GGA-PBE gives CdHgSSe (Pmm2) (+2.4% biaxial strain in the (001) plane) a V/N of 28.7 Å3/atom. GGA-PBE gives L12 PtNi3 (Pm-3m) a K0 of 204 GPa. GGA-PBE gives ScNi6C2Te2 (Pm) ((100) in-plane biaxial strain of +2.4%) an average DOS within approximately ±0.4 eV of the Fermi level of 0.580 states/eV per atom. PET-OMat-S (machine-learned potential) predicts that TiCoSi4 (Amm2) (remark: without LO-TO splitting) has an ω_max(Γ) of 419 cm⁻¹. GGA-PBEsol gives SrSc2ZrO6 (R32) a ρ_calc of 4.857 g/cm³, an avg. NN distance rNN of 2.039 angstrom, a cell parameter a of 5.614 angstrom, a c of 13.70 angstrom and an average of the 3 shortest interatomic distances from the Zr site of 1.995 angstrom. When unstrained GaS (hexagonal layered, P63/mmc) is measured, the smallest direct gap is 3.1 eV. HSE06@PBE gives gallium monosulfide (P-6m2) (fixed GaSe cell) a calculated direct gap Eg,dir of 1.596 eV. When Mg0.25Zn0.75O (alloy, P63mc) is measured, the band gap is 3.83 eV (film, optical absorption). HSE06@PBE predicts that ordered Mg0.25Zn0.75O (Amm2) (under uniaxial strain of -2% in the [010] direction) has a calculated direct gap Eg,dir of 2.967 eV. PET-MAD-S 1.6 (machine-learned potential) gives PdAu3Sn2 (C2/m) ((001) in-plane biaxial strain of -0.75%) a V/N of 20.4 Å3/atom. DFT-LDA predicts that Sc2Ru3Ni3C2 (P-4m2) ((001) in-plane biaxial strain of +2%) has an average DOS within approximately ±0.2 eV of the Fermi level of 0.662 states/eV per atom. GGA-PBEsol gives B3N2P (Cm) an electron effective mass m* of 0.48 m0. PET-MAD-S 1.6 (machine-learned potential) predicts that Ti8C5 (R-3m) ((0001) in-plane biaxial strain of +3%) has a V/N of 13.0 Å3/atom. GGA-PBEsol predicts that ordered Sc0.5Al0.25In0.25N (Pmm2) has an electron effective mass m* of 0.54 m0. HSE06@PBE predicts that caesium silver indium chloride double perovskite (under uniaxial strain of +2% in the [111] direction, other dimensions fixed) has a calculated direct gap Eg,dir of 2.284 eV. GGA-PBEsol gives NbTi3C2Si2 (Pmm2) ((010) in-plane biaxial strain of +1%) a V/N of 13.7 Å3/atom. GGA-PBEsol gives MgHf2O5 (Cmcm) (remark: doubtful) a hole effective mass mh* harmonically averaged over directions of 1.003 m0. As measured, Ba2CaMoO6 (Fm-3m) has a volume of 14.71 Å³/atom (diffraction). GGA-PBEsol gives double perovskite Ba2CaMoO6 a V/N of 14.6 Å3/atom. LAK gives NbTa2C3 (P-3m1) an average DOS within approximately ±0.2 eV of the Fermi level of 0.307 states/eV per atom. GGA-PBE predicts that ordered Ba0.5Sr0.5HfO3 (Pmm2) (remark: doubtful) has an enthalpy of formation of -3.31 eV/atom. HSE06@PBE predicts that sodium tetrafluoroaurate(III) (I4/mcm) has a calculated direct gap Eg,dir of 4.117 eV. PBEsol+D3(BJ) gives trigonal Se (P3221) (-2.25% uniaxial strain along [11-20]) (remark: doubtful: it relaxed to a cell whose proportions differ from the given one's by over 8%) an elastic strain energy of 1.824 meV/atom and a σ (uniaxial, tension positive) of -1.004 GPa. GGA-PBE gives HfZrVTe6 (P3m1) (under uniaxial strain of +4.5% in the [1-100] direction, other dimensions fixed) an average DOS within approximately ±0.2 eV of the Fermi level of 0.476 states/eV per atom, an electron spin polarization in an energy window around EF of 41.71 % and a highest spin magnetic moment among all atomic sites of 2.021 μB. PET-OMat-S (machine-learned potential) predicts that NbWMo (P3m1) ((0001) in-plane biaxial strain of -2%) has a V/N of 16.4 Å3/atom. GGA-PBEsol predicts that ordered Hf0.8Ti0.2C (Immm) ((100) in-plane biaxial strain of +1.6%, no out-of-plane cell relaxation) has a calculated Eg of 0.00 eV. As measured, Ni (fcc, Fm-3m) has a shear modulus of 79 GPa (commercial purity), a Young's modulus of 214 GPa and an ordered moment of 0.6 μB (for Ni, 0 K, neutron diffraction). r²SCAN gives hcp nickel (P63/mmc) an average DOS within approximately ±0.2 eV of the Fermi level of 1.508 states/eV per atom, a Fermi-surface average of vF of 2.586 10⁵ m/s, an electron spin polarization in an energy window around EF of -80.61 %, a G_VRH of 87.84 GPa, an isotropic Young's modulus in the Voigt–Reuss–Hill (VRH) scheme of 231.3 GPa and a highest spin magnetic moment among all atomic sites of 0.696 μB.